formula	space group	case	method	remark	result	measured
cubic Bi3InS6	Ia-3	-	r²SCAN+rVV10	-	ρ 5.87 g/cm^3; decomposition energy ΔEd (compound minus competing phases) 63 meV/atom; atomization energy per atom 3.33 eV per atom	-
orthorhombic Fe2PtB2	Cmmm	(101) facet	r2SCAN meta-GGA	-	surface energy σ 1.82 J m⁻²	-
Ba3Y2MoO9	P-1	-	r2SCAN meta-GGA	-	E_f -3.18 eV per atom	-
trigonal Ti3H	P-3m1	-	r2SCAN meta-GGA	the magnetic order is undecided	largest local moment 0.32 μB; Js 0.00 T; absolute value of the spin polarization at EF 0.00 %; FM stabilisation energy against the most favourable competing order -4 meV per magnetic atom	-
KCo4Si8	P-3m1	-	r2SCAN meta-GGA	-	bulk modulus B 104 GPa	-
rhombohedral Mg3SiTe	R-3m	start: r²SCAN	GW (G0W0 from r²SCAN)	-	computed bandgap 1.41 eV	-
cubic Na4RuPt6Bi6	Im-3m	-	r²SCAN+rVV10	-	E_f -0.25 eV per atom	-
orthorhombic BiScO3	Pca21	-	r2SCAN meta-GGA	-	V/N 13.6 Å³ per atom	BiScO3 (C2): volume = 13.73 Å³/atom (diffraction)
tetragonal RbHf6Si6Sb4Te2	I4/mmm	-	r²SCAN+rVV10	-	ρ 8.53 g/cm^3; atomization energy per atom 5.20 eV per atom; Fermi-level density of states 0.273 per eV per atom	-
NbGa2Al	I4/mmm	-	RPA on RPBE's orbitals, for r²SCAN's lowest face	-	surface energy in the random phase approximation 1.74 J m⁻²	-
rhombohedral SrNi7Al8	R-3m	-	r2SCAN meta-GGA	-	ρ 5.21 g/cm^3; decomposition energy ΔEd (compound minus competing phases) 40 meV/atom; atomization energy per atom 4.52 eV per atom; Fermi-level density of states 0.45 per eV per atom	-
monoclinic Li2Mg8InGaO12	C2/m	-	r²SCAN+rVV10	-	total magnetic moment per atom 0.00 Bohr magnetons per atom	-
monoclinic Na2Pt2CuAg	C2/m	(10-1) facet	RPBE	-	H adsorption energy (RPBE) -0.38 eV; adsorption energy of OH calculated with the RPBE functional -0.12 eV; ΔE_H* − ΔE_OH* from RPBE -0.25 eV	-
triclinic Sc2Sn5O13	P-1	-	HSE06 hybrid DFT	-	computed Eg^dir 3.70 eV; ρ 6.14 g/cm^3; decomposition energy ΔEd (compound minus competing phases) 26 meV/atom	-
hexagonal Ca26ZrC27Se9	P-6m2	-	B3LYP	-	E_f -0.77 eV per atom	-
rhombohedral Mg2Pt3O8	R-3m	-	r2SCAN meta-GGA	-	V/N 11.8 Å³ per atom	-
Zr4NbC5	I4/mmm	-	r2SCAN meta-GGA	-	V/N 12.7 Å³ per atom	-
monoclinic Al4Sb2Te2Se	Cm	-	r²SCAN+rVV10	-	ρ 4.23 g/cm^3; decomposition energy ΔEd (compound minus competing phases) 15 meV/atom; atomization energy per atom 3.61 eV per atom	-
tetragonal CaBeC	P4/nmm	(001) facet	r2SCAN meta-GGA	-	surface energy σ 0.32 J m⁻²	-
tetragonal Sr6MgFe2WO14	P4	-	r²SCAN+U	-	E_f -2.71 eV per atom	-
tetragonal Li2HgSiTe4	I-42m	-	r²SCAN+rVV10	-	total magnetic moment per atom 0.00 Bohr magnetons per atom	-
tetragonal Rh2ZrSn	I4/mmm	-	r2SCAN meta-GGA	-	ρ 10.20 g/cm^3; decomposition energy ΔEd (compound minus competing phases) 4 meV/atom; atomization energy per atom 5.79 eV per atom; Fermi-level density of states 0.33 per eV per atom	-
Pt4CuAl	Cmmm	(111) surface	DFT (PBEsol)	-	surface energy σ 2.10 J m⁻²	-
tetragonal YMnFeSi2	I-4m2	-	r2SCAN meta-GGA	-	average vacancy-set energy 2.28 eV	-